Computed values

Task: estimate the r²SCAN ΔSCF result for an O atom (of a hydroxyl; neighbours Ga at 1.86 Å (which has 4 O), Zn at 1.92 Å (4 O); H at 0.982 Å; 0.98 Å from the defect) at interstitial H (charge +1; as a hydroxyl; nearest metals Ga at 2.4 Å, Zn at 2.4 Å, In at 3.1 Å, Ga at 3.3 Å and Ga at 3.3 Å) in low-density amorphous InGaZnO$_4$ (5.24 g/cm³) (remark: a learned potential made the glass; without the cell's charged background, about 0.2 eV higher per unit of positive charge).
Answer: ΔE$_B$(O 1s) with respect to the pristine-film O average 1.60 eV

Task: estimate the rev-vdW-DF2//r²SCAN+rVV10 result for the reaction Li* + F* + SiH4(g) → Li vacancy + LiH(g) + SiH3F(g) at a top Li atom (originally bonded to 5 F) on LiF (100) surface (surface unit cell of 1.18 nm²) (remark: r2SCAN+rVV10 missed its lab check on which materials etch).
Answer: energy change of the overall reaction per etched atom 4.82 eV

Task: estimate the HSE06 result for $\mathrm{Ru_{i}}$ in GeSi$_3$ in P$\bar{4}$m2 (ordered compound, μ$_i$ set to the pure elements) (remark: a lower state may be missing; a hybrid suits this metal reservoir poorly; not checked against measurements).
Answer: E$_{form}$ (E$_F$ at midgap) 1.51 eV, stable charge state q at midgap E$_F$ 0.00 e, defect formation energy at the valence band maximum (q = +1) 1.37 eV and defect formation energy at the valence band maximum (q = 0) 1.51 eV

Task: estimate the LAK ΔSCF on r²SCAN geometries result for an O atom (bonded to 3 W at 2.00 to 2.12 Å; 1.1 Å outside the electrode's outer plane) in a stack of a-SiO$_2$ between two W(110) contacts (1.8 extra O/nm²) (remark: atoms' shifts narrowly missed their lab check; one small model of the interface; the stack has a lower, rebuilt form; the oxide's binding energies are probably too high).
Answer: oxygen 1s photoelectron binding energy E$_b$ below the Fermi level, calibrated to one experimental reference line 530.46 eV

Q: What does RPBE//r²SCAN+rVV10 give for the removal of one surface atom as H2O(g) on initially bare amorphous HfO2, after adsorbing 5.0 HF per nm² (1.20 nm² cell) (remark: not checked against measurements; a rebuilt layer, which a real surface needn't reach; an upper bound; one patch of a glass that a learned potential made)?
A: The minimum removal energy over the sites sampled, any ligands coming from the surface is 0.91 eV.

Task: estimate the r²SCAN-D4//ωB97X-D3(BJ) result for the gas-phase dissociative ionization e⁻ + GeCl2(NMe2) → GeCl2 + NMe2⁺ + 2 e⁻ (remark: not checked against measurements; a ground state's spin is unsure; the ion is taken intact, though it has a lower isomer).
Answer: minimum energy thermochemically required for the reaction at 0 K 9.87 eV

Task: estimate the r²SCAN + SOC + Boltzmann transport with a constant mean free path result for Nb3Bi in Pm-3n (r2SCAN structure) (remark: the same calculation in r2SCAN missed its lab check; the mean Hall coefficient's sign depends on the scattering that is assumed).
Answer: Hall carrier density at 295 K from the absolute value of the average Hall coefficient 1.00 ×10²² cm⁻³ and Hall mobility μ$_H$ at 295 K per nanometer of mean free path 1.63 cm²/(V s)

Task: estimate the r²SCAN result for an In atom (bonded to 5 O and 1 H; to 5 O without the defect; 2.07 Å from the defect) at interstitial H (charge -1; as H on metal; nearest metals In at 1.8 Å, In at 2.1 Å, In at 3.1 Å, In at 3.5 Å and In at 3.7 Å) in a-InGaO (In:Ga = 3:1) (remark: not checked against measurements; a learned potential made the glass; usually not the lowest form at this charge; without the cell's charged background, about 0.2 eV higher per unit of positive charge; with the core hole its sign may differ).
Answer: initial-state chemical shift of the In 1s binding energy from its mean in the defect-free film -0.54 eV and In 1s binding energy shift without final-state effects, relative to the same atom in the absence of the defect -0.24 eV

Task: estimate the PBEsol + Boltzmann transport with a constant mean free path result for Hf$_3$Cu$_4$Si$_2$ in P$\bar{6}$2m (r²SCAN geometry) (remark: the same calculation in r2SCAN missed its lab check; the mean Hall coefficient's sign depends on the scattering that is assumed).
Answer: Hall carrier density at 295 K from the absolute value of the average Hall coefficient 2.11 ×10²² cm⁻³ and Hall mobility μ$_H$ at 295 K per nanometer of mean free path 1.07 cm²/(V s)

Task: estimate the HSE06 (partly with r²SCAN force constants) + T-matrix and Boltzmann transport result for $\mathrm{Li_{Si}}$ in 4H-silicon carbide (4H polytype, quasicubic silicon site, -3 charge state, defect density 1 × 10²⁰ cm⁻³, without phonon-electron scattering) (remark: the same calculation in r2SCAN missed its lab check on dopants that give free carriers; the defect's scattering is probably a little low).
Answer: average phonon-defect scattering rate at 2 THz due to force-constant changes only 0.15 ns⁻¹, average phonon-defect scattering rate at 3 THz due to force-constant changes only 0.80 ns⁻¹, average phonon-defect scattering rate at 4 THz due to force-constant changes only 2.9 ns⁻¹, average phonon-defect scattering rate at 6 THz due to force-constant changes only 120 ns⁻¹, average phonon-defect scattering rate at 8 THz due to force-constant changes only 110 ns⁻¹ and average phonon-defect scattering rate at 12 THz due to force-constant changes only 130 ns⁻¹

Q: What does HSE06 give for interstitial H near the interface of nitrided SiO2 on the polar faces of 4H-SiC (1.2 Å into the amorphous SiO2 from interface 2, the C face, (000-1), of 4H-SiC against nitrided SiO2, bonded to 1 N at charge +1, bonded to 1 C at charge -1) (remark: one site in one model; shallow levels aren't counted; probably a metastable form)?
A: The favoured charge state with the Fermi energy at the 4H-SiC VBM is 1 e and the q(E$_F$ = E$_C$), 4H-SiC is -1 e.

Q: What does transition-state theory on rev-vdW-DF2//r²SCAN+rVV10 give for the reaction [C6H5S]* + Hf(NMe2)4 → NMe2* + [C6H5S]Hf(NMe2)3 (Hf(NMe2)4 = tetrakis(dimethylamido)hafnium) at a full inhibitor layer of benzenethiol (bound by PhSH → C6H5S* + ½ H2; 5.4 per nm²) on clean Cu(111) surface (1.48 nm² supercell, gas pressure 10 Pa) (remark: not checked against measurements; a lower path may exist; an inhibitor lifts off the surface, over an unknown barrier; from a constrained structure, not a true saddle; with estimated vibrations)?
A: The Arrhenius E$_a$ of the reaction from the adsorbed state at 250 °C is 10.80 eV, the log10 of the rate constant from the adsorbed state in s⁻¹ at 250 °C is -94.1 and the base-10 logarithm of the reactive sticking coefficient, 250 °C is -108.5.

Q: What does scalar-relativistic r²SCAN give for the Ar–Ba pair (neutral atoms, isolated) (for the lowest-energy unrestricted determinant found)?
A: The number of excess majority-spin electrons at a distance of 1.5 Å is 2, the number of excess majority-spin electrons at a distance of 1.6 Å is 0.00, the number of excess majority-spin electrons at a distance of 1.8 Å is 0.00, the number of excess majority-spin electrons at a distance of 2 Å is 0.00, the number of excess majority-spin electrons at a distance of 2.2 Å is 0.00 and the number of excess majority-spin electrons at a distance of 2.4 Å is 0.00.

Experiment gives SrAg2Ge2 (I4/mmm) a = 4.45, c = 10.85 Å (single crystal, single-crystal X-ray diffraction).
Task: estimate the r²SCAN result for SrAg$_2$Ge$_2$ in I4/mmm.
Answer: length of lattice vector a 4.4572 Å and c-axis length 10.8174 Å

Task: estimate the r²SCAN result for wurtzite GaN with Ca on 16.7% of the cation sites and Ge on 16.7% of the cation sites (stress-free, one quasi-random Ga32Ca8Ge8N48 cell, single domain) (remark: the same calculation in r2SCAN+rVV10 missed its lab check).
Answer: piezoelectric modulus d$_{33}$ 4.3 pm/V, piezoelectric modulus d$_{31}$ -2.1 pm/V, piezoelectric modulus d$_{15}$ -4.0 pm/V and d33,f (clamped film, along c) 2.78 pm/V

Task: estimate the r²SCAN ΔSCF on r²SCAN+rVV10 geometries result for a C atom (bonded to 2 O and C) of intact adsorbed acetic acid on bare Rh(111) (coverage 1.01 per nm²).
Answer: binding energy of the C 1s photoemission line (zero at the Fermi level, calibrated using one measured line) 287.71 eV